First-principles data

With rVV10, we obtain for NaMnF3 (space group Pnma) a bulk modulus of 66 GPa.

In the lab, In2BP3O12 (P63/m) shows a volume of 12.42 Å³/atom (293 K, diffraction). With BLYP, we obtain for In2BP3O12 (space group P63/m, #176) a volume of 14 Å³/atom.